Calculated properties

SCAN gives B1 CrC a volume of 9 Å³/atom. PET-OMat-S (machine-learned potential) predicts that CaMg₆La (space group P-6m2) has a lowest optical phonon frequency at Γ (imaginary shown as negative) of 65.88 cm⁻¹. DFT (LDA) predicts that TiNbCr4 (space group F-43m) has a volume of 13 Å³/atom. r2SCAN+D3(BJ)-ATM predicts that Na₂YBiO₄ (space group P2/m) (at 2.5 GPa) has a lowest optical phonon frequency at Γ (imaginary shown as negative) of 59.45 cm⁻¹, a ⟨ε∞⟩ of 4.210 and a n_avg (long-wavelength limit, mean over directions) of 2.052. TM predicts that AlN (space group P4₂/mnm) has a volume of 11 Å³/atom. Measurements on AlN (P63mc) find a volume of 10.43 Å³/atom (diffraction). r2SCAN+rVV10 gives Hf₂ZrCo₃Zn₃In₃ (space group Imm2) a ΔHf of -0.2 eV per atom. DFT (PBEsol) predicts that La₂Zn₃ (space group P-3m1) (remark: doubtful) has a free-carrier plasma energy in the c direction of 4.120 eV. MACE-MPA-0 (machine-learned potential) gives MnNi₇ (space group Fm-3m) (-2.25% biaxial strain in the (001) plane, other dimensions held) a strain-induced change in total energy of 16.78 meV per atom and an average in-plane stress (σxx + σyy)/2 (tensile > 0) of -11.46 GPa. DFT (PBEsol) predicts that YRu₂Ga₂C (space group P4/mmm) has a bulk modulus B0 of 178 GPa. r2SCAN+D3(BJ) gives SnPtS4 (space group P-3m1) (at 2 GPa) a calculated lowest direct band-gap energy E_dir of 1.567 eV. MACE-MPA-0 (machine-learned potential) gives VSe (space group P6₃/mmc) (-0.8% biaxial strain in the (0001) plane) (remark: not the ground state; without LO-TO splitting) a highest-frequency Γ mode without LO–TO splitting of 205 cm⁻¹. r2SCAN+D3(BJ)-ATM predicts that K₂CdSnS₄ (space group C2) has a ΔHf of -1.1 eV per atom. hybrid DFT (HSE06) predicts that SnGe3O6 (space group R3) has a calculated lowest direct band-gap energy E_dir of 4.250 eV. GFN1-xTB (tight binding) gives TiN (+1.2% biaxial strain in the (111) plane) a strain-induced change in total energy of 3.596 meV per atom and an average in-plane stress (σxx + σyy)/2 (tensile > 0) of 4.491 GPa. DFT (PBEsol) gives Cs₈AsPI₂ (space group C2/m) (remark: doubtful: it relaxed to a cell whose proportions differ from the given one's by over 8%) a volume of 55 Å³/atom. RPA@r2SCAN gives ordered SiTe₀.₅S₁.₅ (space group Cm) a ΔHf of -0.6 eV per atom. optB88-vdW gives Cd₂Hg₂SSeTe₂ (space group Amm2) a maximum phonon frequency at Γ (simulation cell) of 231.0 cm⁻¹ and an E_mix (ref. Hg₄SSeTe₂ and Cd₄SSeTe₂, both Amm2) of 1.992 meV per atom. DFT (r2SCAN) gives Mg₂Zr₂Hg (space group I4/mmm) a theoretical density of 6.560 g/cm³, a mean nearest-neighbour distance of 3.088 Å, a lattice constant a of 3.194 Å, a c-axis length of 21.42 Å and a mean distance d_avg of the 12 nearest atoms from the Hg site of 3.112 Å. rigid-ion Morse (force field) predicts that TiGeO₄ (space group Cmmm) (+1.5% uniaxial strain along [001], other dimensions held) has a strain-induced change in total energy of 3.406 meV per atom and a uniaxial tensile stress (negative in compression) of 7.195 GPa. DFT (r2SCAN) predicts that TaRhNi4 (space group F-43m) (-1.5% biaxial strain in the (001) plane) has a theoretical density of 12.26 g/cm³, a mean nearest-neighbour distance of 2.421 Å, a shortest Rh nearest-neighbour distance of 2.696 Å, a maximum distance from Rh to its first-shell neighbors of 2.836 Å and an εzz (z normal to the (001) plane) of 1.316 %. PET-OMat-S (machine-learned potential) predicts that V₄ZnAlC₂ (space group P-6m2) (remark: without LO-TO splitting) has a highest-frequency Γ mode without LO–TO splitting of 684 cm⁻¹. MS1 gives Al₅Bi₃Se₃ (space group Pmm2) a ΔHf of -0.3 eV per atom. DFT (r2SCAN) gives SnCd₄S₂Te₃ (space group R3m) a volume of 32 Å³/atom. hybrid DFT (HSE06) predicts that Pb4SnSe2Te3 (space group R3m) (-3% biaxial strain in the (0001) plane) (remark: doubtful: the gap is so narrow that the bands may be crossed or inverted) has a calculated lowest direct band-gap energy E_dir of 0.628 eV.